1. rhombohedral CdGePSb [R3m, No. 160]: GGA-PBEsol (remark: without LO-TO splitting) highest Γ-point phonon frequency 287 cm-1
2. SnSi3Ge4 [I-42m], +1.2% shear strain between [001] and [110]: SevenNet-0 (machine-learned potential) (remark: without LO-TO splitting) highest Γ-point phonon frequency 335 cm-1
3. rock-salt InSb [Fm-3m]: GGA-PBE (remark: without LO-TO splitting) highest Γ-point phonon frequency 93 cm-1; vs lab value: InSb (zincblende, F-43m): highest zone-centre phonon 179.6 cm⁻¹ (300 K, polarized micro-Raman)
4. orthorhombic ordered Hf0.5Ti0.5Si2 [Amm2, No. 38]: PET-OMat-S (machine-learned potential) (remark: without LO-TO splitting) highest Γ-point phonon frequency 433 cm-1
5. ZrN [P63/mmc], -0.5% uniaxial strain along [0001]: r²SCAN (remark: without LO-TO splitting) highest Γ-point phonon frequency 630 cm-1
6. Mg5Zn2O7 [C2/m]: GGA-PBEsol (remark: without LO-TO splitting) highest Γ-point phonon frequency 567 cm-1
7. cubic V6CuNi [Pm-3, No. 200]: MACE-MPA-0 (machine-learned potential) (remark: without LO-TO splitting) highest Γ-point phonon frequency 178 cm-1
8. trigonal AgInOS [P3m1, No. 156]: MACE-MPA-0 (machine-learned potential) (remark: without LO-TO splitting) highest Γ-point phonon frequency 324 cm-1